Simulation summary

formula; space group; case; measured; functional; remark; result
Pd3Zn; P6_3/mmc; -; -; GGA-PBE; -; volume 15.0 Å³/atom
molybdenum(1 1 0); Im-3m; 6.6 Å film; -; LDA; -; "mean distance to the nearest neighbour 2.629 Å; distance between the film's outermost nuclei 4.239 Å; shortest distance between two atoms 2.629 Å"
ordered W0.25Mo0.75Se2; P-6m2; tantalum substituting for molybdenum (Ta_Mo) (site 2 of 2), 1 in 9; -; SevenNet-0+D3(BJ) (machine-learned potential); -; substitution energy -0.28 eV
1T-SnSSe; -; isolated sheet, 1 layer; -; PBE+D3(BJ); doubtful; electron affinity 5.36 eV
TiPtSiGe; Pmn21; -; -; GGA-PBE; -; density of states within about 0.2 eV of the Fermi level 0.405 states/eV per atom
ordered GaTe0.75Se0.25; P3m1; neutral gallium-on-tellurium antisite defect (Ga_Te) (site 1 of 3), under +2.25% of biaxial strain in the (0001) plane, 32-atom cell; -; PBE+D3(BJ); doubtful: the moment doesn't fit the electron count, so bands are partly filled on this k-mesh; calculated gap between filled and empty levels 0.000 eV
Sn2Ge2C(0 1 0); Cm; 5.9 Å film; -; PBEsol+D3(BJ); -; ionization potential 4.35 eV
HfSTe; -; vanadium substituting for hafnium in a sheet, under +2% of biaxial strain in its plane, 8.33% V; -; GGA-PBE; -; "height between the outermost atoms 3.142 Å; mean distance from the doped site to its 3 nearest neighbours 2.546 Å; change in area per atom 0.000 %"
ordered Al0.25Ga0.75As; Pm-3m; -; -; PET-OMat-S (machine-learned potential); -; bulk modulus 68 GPa
MnP-type PtGe; Pnma; (010) surface, 7.4 Å film; -; GGA-PBEsol; -; "mean distance to the nearest neighbour 2.461 Å; distance between the film's outermost nuclei 5.736 Å; shortest distance between two atoms 2.433 Å"
ordered Ga0.5Al1.5O3; Cm; neutral vacancy on the oxygen sublattice (V_O) (site 1 of 6), 30-atom cell; Ga0.5Al1.5O3 (alloy, R-3c): band gap = 7.88 eV (film, XPS energy-loss onset); PBE+D3(BJ); -; "calculated widest gap near the Fermi level 2.679 eV; calculated gap between filled and empty levels 2.679 eV"
BaSnS2; -; (010) thin film, about 12 Å thick, with Sr for the outermost Ba; -; HSE06@PBE; -; calculated smallest direct gap 2.441 eV
PdNi2; P-3m1; -; -; GGA-PBE; without LO-TO splitting; highest zone-center phonon 255 cm-1
hexagonal MnCoGe; P63/mmc; (11-20) surface, 8.2 Å film; -; optB86b-vdW; -; magnetic moment 1.22 μB/atom
Cs2MgCdBr6(10-10); P-3m1; 6.6 Å film; -; r²SCAN; -; surface energy 0.10 J/m2
ordered Sc0.6Al0.4N; R-3m; neutral vacancy on the scandium sublattice (V_Sc) (site 2 of 2), 40-atom cell; -; GGA-PBEsol; -; "mean outward shift of the defect site's first shell of neighbours 0.080 Å; largest shift of a host atom 0.096 Å"
chalcopyrite Ga0.5Al0.5P; -; zinc substituting for aluminum (Zn_Al), 1 in 8; -; GGA-PBEsol; -; "lattice constant a 5.434 Å; lattice constant c 10.96 Å; mean distance from the doped site to its 4 nearest neighbours 2.347 Å; change in volume per atom -0.351 %"
beta-Sn; I41/amd; (110) surface, 4.2 Å film; -; GGA-PBE; -; "mean distance to the nearest neighbour 2.953 Å; distance between the film's outermost nuclei 1.924 Å; shortest distance between two atoms 2.953 Å"
Cd2InSbS4Br2; Cm; -; -; HSE06@PBE; -; calculated band gap 1.97 eV
ordered Cd0.2Zn0.8S; Cm; neutral vacancy on the zinc sublattice (V_Zn) (site 1 of 4), 30-atom cell; -; r²SCAN; doubtful: the moment doesn't fit the electron count, so bands are partly filled on this k-mesh; "net spin moment of the cell 0.971 μB; largest spin moment on one atom 0.139 μB"
BaAg2O2; I4_1/amd; -; -; PBEsol0; -; "calculated widest gap near the Fermi level 3.732 eV; calculated gap between filled and empty levels 3.732 eV"
In2AlGaP2As2; Pm; -; -; GW (G₀W₀@PBE); -; calculated band gap 0.98 eV
ordered In0.75Ga0.25P(0 1 0); Cm; 4.1 Å film; -; r²SCAN; -; ionization potential 5.66 eV
CoFe(0 0 1); Cmme; 7.9 Å film; -; WC; -; "density of states within about 0.2 eV of the Fermi level 1.297 states/eV per atom; spin polarisation near the Fermi level -73.78 %; largest spin moment on one atom 2.695 μB"
LaIn3; Pm-3m; Sb substituting for In, 8.33% Sb; -; GGA-PBE; -; "lattice constant a 4.800 Å; mean distance from the doped site to its 12 nearest neighbours 3.405 Å; change in volume per atom 0.285 %"
SnS2; Fd-3m; -; SnS2 (P-3m1): band gap = 2.34 eV (indirect absorption edge at 5-300 K); HSE06@PBE; -; calculated band gap 2.02 eV
CoAgAl; P3m1; (11-20) surface, 4.2 Å film; -; r²SCAN; doubtful; work function 4.37 eV
InGaSeTe; R3m; sheet, 3 layers; -; optB88-vdW; doubtful: the gap is so narrow that the bands may be crossed or inverted; calculated smallest direct gap 0.056 eV
ordered PbTe0.75Se0.25; Pmmm; -; -; r²SCAN; -; bulk modulus 44 GPa
CuPt-ordered InAs0.5Sb0.5(11-20); -; 6.7 Å film; InAs0.5Sb0.5 (alloy, zinc blende, F-43m): band gap = 0.11 eV (film, 5 K, magneto-infrared transmission); HSE; -; calculated band gap 0.75 eV
Li3GaIn2O6; C2/m; -; -; GGA-PBEsol; -; electron effective mass 0.35 m_e
GeSn3Si2N8; C2; neutral silicon-on-tin antisite defect (Si_Sn) (site 2 of 2), 28-atom cell, from the pure elements; -; GGA-PBE; doubtful: it includes the strain energy of another functional's geometry; formation energy -3.38 eV